Simulation summary

According to PBE, orthorhombic Bi₂WO₆ (Aea2) (remark: doubtful: it includes the strain energy of another functional's geometry) has an E_f of -1.70 eV/atom. Measurements on Bi2WO6 (Pca21) find a formation enthalpy of -1441 kJ/mol (oxide-melt solution calorimetry).
At the LDA level, cubic Ni₂AuSn (Fm3̄m) shows an E_f of -0.17 eV/atom.